tetragonal VIr2Rh (space group P4/mmm)
functional: DFT (r2SCAN)
softest optical mode frequency at q = 0 (negative if unstable): 117.4 cm-1

palmierite-type Ba3Nb2O8, -3% biaxial strain parallel to (10-10)
functional: DFT (PBEsol)
remark: without LO-TO splitting
highest Γ-point phonon frequency: 874 cm-1

rhombohedral CaGeF6 (space group R-3)
functional: DFT (PBEsol)
remark: without LO-TO splitting
highest Γ-point phonon frequency: 632 cm-1

Ag3PdNi (space group P2/m)
functional: DFT (PBEsol)
density of states within about 0.4 eV of the Fermi energy: 0.757 states/eV per atom
highest Gamma-point phonon wavenumber of the calculated cell: 239.1 cm-1
highest spin magnetic moment among all atomic sites: 0.157 Bohr magnetons
mixing enthalpy with respect to R-3m Pd4Ni and R-3m Ag4Ni: -6.143 meV atom⁻¹

T′-phase La2CuO4
functional: DFT-LDA
density of states within about 0.2 eV of the Fermi energy: 0.172 states/eV per atom

rhombohedral Cd2HgCu2S5 (space group R3m)
functional: HISS
volume: 21.8 Å3/atom

tetragonal ScTiO (space group P4/nmm)
functional: LAK
density of states within about 0.2 eV of the Fermi energy: 0.740 states/eV per atom

Al3GaO4 (space group C2)
functional: DFT (PBEsol)
v_L (polycrystal): 7.062 km s⁻¹
polycrystalline transverse sound velocity: 3.992 km s⁻¹
θ_D^el: 565.0 K

tetragonal TaTiCo6 (space group P4/mmm)
functional: MACE-MPA-0 (machine-learned potential)
c44: 142.8 GPa
ν (Hill average): 0.300
v_L (polycrystal): 5.799 km s⁻¹
polycrystalline transverse sound velocity: 3.100 km s⁻¹
θ_D^el: 451.2 K

tetragonal Ti2N2O (space group I4/mmm)
functional: DFT (r2SCAN)
remark: doubtful: two programs disagree under PBEsol
coefficient of linear expansion at 300 K averaged over the three principal axes: 1.581 ppm/°C
Grüneisen coefficient at a temperature of 300 K: 0.416

hexagonal SnCuP (space group P-62m)
functional: hybrid DFT (HSE06)
density of states within about 0.2 eV of the Fermi energy: 0.108 states/eV per atom

tetragonal Mg4NiGa (space group I422)
functional: DFT (PBEsol)
ΔE_f: -0.17 eV/atom

cubic diamond (C), -1.5% biaxial strain parallel to (110)
functional: LCBOP (force field)
strain-induced change in total energy: 10.40 meV atom⁻¹
mean in-plane stress (negative in compression): -20.47 GPa

Be2HgZnS4 (space group Cm)
functional: hybrid DFT (HSE06)
softest optical mode frequency at q = 0 (negative if unstable): 43.09 cm-1

1T-HfTe2 (space group P-3m1)
functional: rVV10
remark: without LO-TO splitting
highest Γ-point phonon frequency: 169 cm-1

Al5P4As (space group I-4m2), at 2 GPa
functional: DFT (PBEsol)
remark: without LO-TO splitting
highest Γ-point phonon frequency: 477 cm-1

rhombohedral Ga2Al5As2Sb5 (space group R3m), +2.4% strain applied along the [0001] axis
functional: hybrid DFT (HSE06)
remark: without LO-TO splitting
highest Γ-point phonon frequency: 355 cm-1

orthorhombic BAl3N3P (space group Amm2)
functional: r²SCAN+rVV10
ΔE_f: -1.13 eV/atom

orthorhombic AgGaSSe (space group I212121), lattice parameters set to AgInSSe values
functional: GW (G0W0@r²SCAN)
calculated bandgap: 1.47 eV
measured: AgGaSSe (alloy, I-42d): band gap = 2.33 eV (nanostructure, UV-vis absorption edge extrapolation)

Pb2CaS3 (space group P-3m1)
functional: DFT (r2SCAN)
ΔE_f: -1.27 eV/atom

BaMg2P2O8 (space group R-3)
functional: N12
calculated bandgap: 5.88 eV

tetragonal Ru2Ni2GeSi (space group P4mm), lattice parameters set to Pt2Ni2GeSi values
functional: DFT (r2SCAN)
net magnetic moment μ: 0.56 μB/atom

cubic MgZrIrRh (space group F-43m)
functional: SevenNet-l3i5 (machine-learned potential)
v_L (polycrystal): 4.548 km s⁻¹
polycrystalline transverse sound velocity: 1.911 km s⁻¹
θ_D^el: 252.0 K

CrGa (space group Cmcm)
functional: DFT (PBEsol)
remark: without LO-TO splitting
highest Γ-point phonon frequency: 304 cm-1

trigonal Nb6CN2 (space group P-31m)
functional: HISS+SOC
calculated bandgap: 0.00 eV

rhombohedral In3AlP3Sb (space group R3m)
functional: vdW-DF2
G_H: 23.64 GPa
E_VRH: 60.11 GPa
c11: 76.62 GPa
c12: 29.35 GPa
c13: 23.41 GPa
c33: 89.21 GPa

rock-salt ZnO (space group Fm-3m), +1.5% strain applied along the [001] axis
functional: DFT (PBEsol)
remark: without LO-TO splitting
highest Γ-point phonon frequency: 256 cm-1
measured: ZnO (P63mc): highest zone-centre phonon = 552 cm⁻¹ (the silent B1 mode, at 10 K, by inelastic neutron scattering, on a single crystal)

zinc-blende MgTe, +2% strain applied along the [001] axis
functional: DFT (r2SCAN)
volume: 33.9 Å3/atom
measured: unstrained MgTe (P63mc): volume = 32.42 Å³/atom (diffraction)

orthorhombic MgAgO2 (space group Cmmm)
functional: MACE-MPA-0 (machine-learned potential)
volume: 11.4 Å3/atom

Zr4AgGa (space group I422), -2.4% uniaxial strain along [100], other dimensions held
functional: mBEEF
density of states within about 0.2 eV of the Fermi energy: 1.093 states/eV per atom

PtTe2 (space group P-3m1)
functional: DFT (PBEsol)
density of states within about 0.4 eV of the Fermi energy: 0.407 states/eV per atom
G_H: 38.87 GPa
E_VRH: 97.24 GPa
c11: 160.9 GPa
c12: 54.47 GPa
c13: 39.02 GPa

K2ScSbTe3S (space group Pm)
functional: HSEsol
calculated bandgap: 1.88 eV